Simulation summary

Within r2SCAN meta-GGA, RuAl2 (I4/mmm, No. 139) is found to have an elastic stiffness constant C44 of 182.9 GPa, an isotropic Poisson ratio (VRH) of 0.203, a longitudinal sound velocity vl (polycrystalline) of 7.659 km/s, a polycrystalline shear wave velocity of 4.676 km/s and an elastic Debye temperature θD of 642.5 K. Experimentally, RuAl2 (orthorhombic TiSi2 type, Fddd) has a Debye temperature of 520 K (ceramic, from elastic constants, ultrasonic pulse echo).
In4PAs3 (Cmm2, No. 35) was studied in DFT (PBE), where its mean atomic volume equals 29 Å^3/atom.
KNaO (F-43m, No. 216) was studied in GW (G₀W₀@PBE), where its theoretical direct gap Eg,dir equals 3.276 eV.
A two-dimensional (2D) nanosheet of ScAsSe2Te was studied in DFT (PBEsol), where its frequency of the lowest Γ-point optical mode (negative values denote imaginary frequencies) equals 58.61 1/cm.
Within GFN1-xTB (tight binding), GeSi2N4 (P2_1/m, No. 11) (under 15 GPa) is found to have a mean atomic volume of 11 Å^3/atom.
Ge2ZrSnO6 (R3m, No. 160) was studied in DFT-LDA, where its mean atomic volume equals 14 Å^3/atom.
Within DFT (PBEsol), Cd2HfZrO6 (P4/mmm, No. 123) (at the lattice parameters of Pb2HfZrO6) is found to have an average nearest-neighbor distance of 2.228 Å and an average nearest-neighbor distance at the 12-coordinate Cd site of 2.917 Å.
HfZrSiGeO8 (I-4m2, No. 119) (-3% axial strain in the [110] direction) was studied in DFT (PBE), where its E_strained − E_unstrained equals 4.865 meV per atom and its longitudinal stress in uniaxial tension (+) or compression (−) equals -4.295 GPa.
ScTaP2 (P-3m1, No. 164) (ε_biax = +2% in the (0001) plane) was studied in DFT (PBEsol), where its a-axis length equals 3.677 Å, its c equals 11.86 Å, its crystallographic density Dx equals 6.886 g cm⁻³, its average nearest-neighbor distance equals 2.548 Å, its shortest bond length from Sc to its first coordination sphere equals 2.580 Å and its maximum distance from Sc to its first-shell neighbors equals 2.698 Å.
A two-dimensional (2D) nanosheet of HfZrSn2Se8 was studied in DFT (PBEsol), where its a-axis length equals 3.708 Å, its b lattice parameter equals 13.31 Å, its average nearest-neighbor distance equals 2.679 Å, its vertical height h between the lowest and highest atoms equals 3.201 Å, its shortest bond length from Se to its first coordination sphere equals 2.660 Å and its maximum distance from Se to its first-shell neighbors equals 2.774 Å.
Within DFT (PBE), hexagonal diamond Si (P63/mmc) is found to have a longitudinal sound velocity vl (polycrystalline) of 8.653 km/s, a polycrystalline shear wave velocity of 5.189 km/s and an elastic Debye temperature θD of 624.4 K. When Si (Fd-3m) is measured, the longitudinal speed of sound is 9.04 km/s, the transverse speed of sound is 5.39 km/s (single crystal) and the Debye temperature is 640 K.
A two-dimensional (2D) nanosheet of TiVS4 was studied in r2SCAN+rVV10, where its work function equals 6.0 eV.
SrFe2HfO6 (R3, No. 146) (ε_biax = +1% in the (0001) plane) was studied in MACE-MPA-0 (machine-learned potential), where its E_strained − E_unstrained equals 2.241 meV per atom and its average in-plane stress (tensile positive) equals 2.917 GPa.
Within LDA (VWN), hexagonal Ag2O (P-3m1) (+1.5% biaxial strain in the (0001) plane) is found to have a D(E) averaged from about 0.2 eV below to about 0.2 eV above EF of 0.594 states/eV per atom and a mean magnitude of the group velocity on the Fermi surface of 3.983 10⁵ m/s.
Within r2SCAN meta-GGA, IrO2 (P4_2/mnm, No. 136) (ε_biax = +1% in the (110) plane) is found to have a mean atomic volume of 11 Å^3/atom. In experiments on unstrained IrO2 (P42/mnm), the volume is 10.68 Å³/atom (diffraction).
Within SCAN, TiWNi4 (F-43m, No. 216) is found to have a D(E) averaged from about 0.2 eV below to about 0.2 eV above EF of 0.782 states/eV per atom, a spin polarization near the Fermi level of 28.31 % and a largest single-site spin moment (m_max) of 0.822 μB.
Within SevenNet-l3i5 (machine-learned potential), MnO2 (Pnnm, No. 58) is found to have a mean atomic volume of 10 Å^3/atom. Experimentally, MnO2 (P42/mnm) has a volume of 9.24 Å³/atom (diffraction).
A two-dimensional (2D) nanosheet of W2SSe3 (uniaxial ΔL/L0 = +1.6% along the in-plane direction orthogonal to a shortest lattice vector) was studied in DFT (PBEsol) (remark: doubtful), where its CBM depth below vacuum equals 3.8 eV.
Within DFT (PBEsol), Ba2BiNbO6 (Amm2) (at 2.5 GPa) (remark: doubtful: the k-mesh, or the interpolation on it, may be too coarse) is found to have a mean atomic volume of 16 Å^3/atom.
Within Tersoff (force field), 8H-SiC (ε_biax = +0.75% in the (0001) plane) is found to have an E_strained − E_unstrained of 2.131 meV per atom and an average in-plane stress (tensile positive) of 4.327 GPa.
Mn (Im-3m) was studied in PW91 (remark: not the ground state), where its elastic stiffness constant C12 equals 241.8 GPa, its elastic stiffness constant C44 equals 130.2 GPa, its largest single-site spin moment (m_max) equals 0.860 μB and its isotropic Poisson ratio (VRH) equals 0.406. When Mn (A12, I-43m) is measured, the Poisson's ratio is 0.236. When Mn (γ) is measured, the ordered moment is 2.4 μB (for Mn, antiferromagnetic).
Within DFT (PBE), Ca2AlNbO6 (P4/mmm, No. 123) is found to have a theoretical direct gap Eg,dir of 1.768 eV.
BiRuO3 (R3c) was studied in MACE-MPA-0 (machine-learned potential), where its Voigt–Reuss–Hill shear modulus equals 36.33 GPa, its Young's modulus (Voigt–Reuss–Hill average) equals 99.24 GPa, its elastic stiffness constant C11 equals 211.5 GPa, its elastic stiffness constant C12 equals 155.1 GPa, its elastic stiffness constant C13 equals 92.69 GPa and its elastic stiffness constant C33 equals 116.0 GPa.
Within DFT (PBEsol), Al3AgSn (Cm, No. 8) is found to have an a-axis length of 5.244 Å, a b lattice parameter of 3.046 Å, a c of 11.68 Å, a crystallographic density Dx of 5.499 g cm⁻³, an average nearest-neighbor distance of 2.807 Å and an interaxial angle β in the conventional cell of 95.37 °.
Within DFT (PBE), MgZn5S6 (Cm, No. 8) (under 6 GPa) is found to have a reciprocal of the direction-averaged inverse hole effective mass of 0.510 m₀.
Within DFT (PBEsol), InB2N3 (Cmc2_1, No. 36) (ε_biax = +1.5% in the (100) plane, all other strains zero) is found to have a frequency of the lowest Γ-point optical mode (negative values denote imaginary frequencies) of 88.59 1/cm.
Within DFT (PBE), In3Cu5O4 (Cm, No. 8) (under 7.5 GPa) is found to have a mean atomic volume of 15 Å^3/atom.
GeTiO4 (P312) (-1% biaxial strain in the (0001) plane) was studied in rigid-ion Morse (force field) (remark: doubtful), where its mean atomic volume equals 22 Å^3/atom.
HgPb (R-3m, No. 166) was studied in DFT (PBE), where its D(E) averaged from about 0.2 eV below to about 0.2 eV above EF equals 0.470 states/eV per atom and its mean magnitude of the group velocity on the Fermi surface equals 9.782 10⁵ m/s.
TmGdFe2Ni8 (Pmm2) was studied in PBE+U, where its a-axis length equals 3.926 Å, its b lattice parameter equals 4.935 Å and its c equals 8.540 Å.
Mo2Ni (Fm-3m, No. 225) was studied in DFT (PBE), where its crystallographic density Dx equals 8.740 g cm⁻³, its average nearest-neighbor distance equals 2.491 Å, its a-axis length equals 5.753 Å and its average nearest-neighbor distance at the 8-coordinate Ni site equals 2.491 Å.
Within DFT (PBE), InAl2N3 (Cm, No. 8) (ε_biax = -2.4% in the (010) plane) is found to have a maximum distance from N to its first-shell neighbors of 2.163 Å and an ε⊥ (normal to the (010) plane) of 1.847 %.